Hf2Pt2S7Se [Cm] | PET-MAD-S 1.6 (machine-learned potential) | compression modulus 44 GPa
Bi2RuFeO6 [R3] | SevenNet-l3i5 (machine-learned potential) | compression modulus 105 GPa
cubic spinel cadmium indate | PBE (remark: doubtful) | compression modulus 126 GPa
Cu2ScAlO4 [P2/m] | SevenNet-l3i5+D3(BJ) (machine-learned potential) | compression modulus 159 GPa
TiWCo3Ni3 [Pmm2] | PET-OMat-S (machine-learned potential) | compression modulus 218 GPa
PbGe3Se4 [Cm] | PET-OMat-S (machine-learned potential) | compression modulus 32 GPa
monoclinic InSe [C2/m] | r2SCAN+D3(BJ)-ATM (remark: doubtful: it relaxed to a cell whose proportions differ from the given one's by over 8%) | compression modulus 28 GPa; vs measured: bulk modulus = 44 GPa (equation-of-state fit)
AuNiBi2 [P-3m1] | MACE-MPA-0 (machine-learned potential) | compression modulus 76 GPa
α-germanium telluride | PBE | compression modulus 33 GPa; vs measured: bulk modulus = 49.9 GPa
LiMgPtSn [F-43m] | PBEsol | compression modulus 98 GPa
Al4P2BiSb [Pmm2] | PET-OMAD-S (machine-learned potential) | compression modulus 62 GPa
W2MoO9 [Cmmm] | PET-MAD-S 1.6 (machine-learned potential) | compression modulus 167 GPa